Calculated properties

α-VSr₂O₄
functional: DFT (PBEsol)
average volume per atom: 12.8 Å³ per atom
experimental value: volume 13.22 Å³/atom (diffraction)

La₃CSb [Pm3̄m, no. 221]
functional: DFT (r2SCAN)
average volume per atom: 27.9 Å³ per atom

MoZr₅ [P1̄, no. 2]
functional: PET-OMat-S (machine-learned potential)
average volume per atom: 21.8 Å³ per atom

Eu₂PI [R3̄m, no. 166]
functional: DFT (PBEsol)
average volume per atom: 29.3 Å³ per atom
experimental value: volume 32.98 Å³/atom (diffraction)

Co₂RhHf₃ [P4/mmm, no. 123]
functional: DFT (r2SCAN)
average volume per atom: 16.4 Å³ per atom

Pt4Cu5Al [P-1]
functional: DFT (PBEsol)
average volume per atom: 13.1 Å³ per atom

CaBa₂SeO₆ [Fm3̄m, no. 225]
functional: DFT (r2SCAN)
average volume per atom: 13.8 Å³ per atom

WNb₂Se₄S₂ [Cm, no. 8]
functional: r2SCAN+D3(BJ)
average volume per atom: 20.9 Å³ per atom

Au₇PdRh [Imm2, no. 44]
functional: DFT (r2SCAN)
average volume per atom: 16.8 Å³ per atom

AgSi₂P₃ [Cm, no. 8]
functional: SOGGA
average volume per atom: 18.9 Å³ per atom

ScAgP2Se6 [P-31c]
functional: HSE06+D3
average volume per atom: 24.9 Å³ per atom

SnCuPd [P4/nmm, no. 129]
functional: DFT (r2SCAN)
average volume per atom: 16.8 Å³ per atom

Ag₂AuSiSe₄ [I4̄2m, no. 121]
functional: PET-MAD-S 1.6 (machine-learned potential)
average volume per atom: 24.9 Å³ per atom

hexagonal cadmium(II) sulfide
functional: hybrid DFT (HSE06)
average volume per atom: 25.6 Å³ per atom
experimental value: volume 25.12 Å³/atom (diffraction)

Al₃Cu₂PtZr₃ [P6̄2m, no. 189]
functional: DFT (r2SCAN)
average volume per atom: 16.9 Å³ per atom

Pt₅Ru [P4/mmm, no. 123]
functional: DFT (PBEsol)
average volume per atom: 14.7 Å³ per atom

Pt₅Rh₂Mo₂ [C2/m, no. 12]
functional: PET-OMat-S (machine-learned potential)
average volume per atom: 15.1 Å³ per atom

Pt₂PdSi₂ [P4/mbm, no. 127]
functional: PET-OMat-S (machine-learned potential)
average volume per atom: 14.7 Å³ per atom

ordered In₀.₁Ga₀.₁Al₀.₈P₀.₈Sb₀.₂ [C2, no. 5]
functional: DFT (r2SCAN)
average volume per atom: 22.5 Å³ per atom

In₂PtPd [P4/mmm, no. 123]
functional: hybrid DFT (HSE06)
average volume per atom: 17.6 Å³ per atom

ordered AlAs₀.₆Sb₀.₄ [R3m, no. 160]
functional: DFT (PBEsol)
average volume per atom: 25.3 Å³ per atom

Ni₂Co₅Ru₂Fe [Cm, no. 8]
functional: MACE-MPA-0 (machine-learned potential)
average volume per atom: 11.6 Å³ per atom

ordered Hf₀.₅Ti₀.₅B₂ [I4̄m2, no. 119]
functional: DFT (PBEsol)
average volume per atom: 9.1 Å³ per atom

SnZr₄PN₂ [P6̄m2, no. 187]
functional: r2SCAN+rVV10
average volume per atom: 16.2 Å³ per atom

ordered Ba₀.₅Sr₁.₅HfSe₄ [Pm, no. 6]
functional: MACE-MPA-0+D3(BJ) (machine-learned potential)
average volume per atom: 30.3 Å³ per atom

Nb5Pt [Cmmm]
functional: DFT (PBEsol)
average volume per atom: 16.9 Å³ per atom

NiCoB₂ [C2/m, no. 12]
functional: HSEsol+SOC
average volume per atom: 7.5 Å³ per atom

ordered Cd₀.₂Hg₀.₈Se₀.₂Te₀.₈ [P1, no. 1]
functional: DFT (LDA)
average volume per atom: 31.5 Å³ per atom

Ag₃CaSr₂ [P3̄m1, no. 164]
functional: DFT (PBEsol)
average volume per atom: 27.0 Å³ per atom

AgCuB₂F₁₀ [P4, no. 75]
functional: SevenNet-l3i5 (machine-learned potential)
average volume per atom: 12.6 Å³ per atom

ZnAg2SiS4 [Fmm2]
functional: PET-MAD-S 1.6 (machine-learned potential)
average volume per atom: 20.8 Å³ per atom

Cd₂BeSeTe₂ [Imm2, no. 44]
functional: DFT (PBEsol)
average volume per atom: 27.6 Å³ per atom